Simulation summary

AlMnW8 in Cmmm, no. 65 by r2SCAN -> mean atomic volume 15.5 A^3/atom
BaB2S in P4/mmm, no. 123 by r²SCAN+rVV10 -> mean atomic volume 18.7 A^3/atom
Ga4Co3Sc9 in Pm-3m, no. 221 by r2SCAN -> mean atomic volume 18.4 A^3/atom
TiSc3N4 in Cmmm, no. 65 by r2SCAN -> mean atomic volume 10.8 A^3/atom
WAs2Te2 in P3m1, no. 156 by optB86b-vdW -> mean atomic volume 25.7 A^3/atom
W2SiO6 in P21/c, no. 14 by r²SCAN+U -> mean atomic volume 11.4 A^3/atom
ZrPbO3 in Pbam, no. 55 by r2SCAN -> mean atomic volume 14.4 A^3/atom; vs observed: volume = 14.27 Å³/atom (100 K, diffraction)
MgCs2Si4Te8 in I-42m, no. 121 by r2SCAN -> mean atomic volume 43.1 A^3/atom
La5YO8(NO3)2 in P-1 by r2SCAN -> mean atomic volume 16.0 A^3/atom
double perovskite NbYBa2O6 by HSE06 -> mean atomic volume 15.0 A^3/atom; vs observed: volume = 14.99 Å³/atom (diffraction)
Mn2GaCr3S8 in R-3m by r2SCAN -> mean atomic volume 18.6 A^3/atom
Zn11Se10Cl2 in P-4m2, no. 115 by r²SCAN+rVV10 -> mean atomic volume 22.6 A^3/atom
Ag42Rb5 in Cmmm, no. 65 by r²SCAN+rVV10 -> mean atomic volume 24.8 A^3/atom
Au6AgCu4Pd in Pmmm, no. 47 by r2SCAN -> mean atomic volume 15.3 A^3/atom
Pd15MnS16 in I-4, no. 82 by r2SCAN -> mean atomic volume 17.5 A^3/atom
Dy2O2CN2 in P-3m1, no. 164 by r2SCAN -> mean atomic volume 13.8 A^3/atom
Cd11Hg9Te4S16 in P-4, no. 81 by r²SCAN+rVV10 -> mean atomic volume 26.9 A^3/atom
B2TeF6 in C2 by r²SCAN+rVV10 -> mean atomic volume 15.4 A^3/atom
KNiH9C2O10 in P-1 by r²SCAN+U -> mean atomic volume 8.9 A^3/atom
MnCaGeO4 in P21/c, no. 14 by r²SCAN+U -> mean atomic volume 12.8 A^3/atom
CoGeAs2 in Cmce, no. 64 by r2SCAN -> mean atomic volume 15.8 A^3/atom
Ru3ReLu2 in P63/mmc, no. 194 by r2SCAN -> mean atomic volume 17.2 A^3/atom
VNiCuO4 in P4122, no. 91 by r²SCAN+U -> mean atomic volume 10.2 A^3/atom
PtHfGe in P63mc, no. 186 by r2SCAN -> mean atomic volume 19.0 A^3/atom
AlGa20Y11O48 in C2, no. 5 by r²SCANh -> mean atomic volume 11.5 A^3/atom
Al3InO6 in R3, no. 146 by r²SCANh -> mean atomic volume 9.3 A^3/atom
InO4N in P21/c, no. 14 by rev-vdW-DF2 -> mean atomic volume 13.0 A^3/atom
CoHPO3 in R-3, no. 148 by r²SCAN+U+rVV10 -> mean atomic volume 10.8 A^3/atom
Co3Fe3Si2 in Pn-3m, no. 224 by r2SCAN -> mean atomic volume 10.8 A^3/atom
BiNi2Th2 in P4/mbm, no. 127 by r2SCAN -> mean atomic volume 22.2 A^3/atom
Sc17KSe25 in Cm, no. 8 by r2SCAN -> mean atomic volume 26.3 A^3/atom
Ag5CrF8 in Pnnm by r2SCAN -> mean atomic volume 14.5 A^3/atom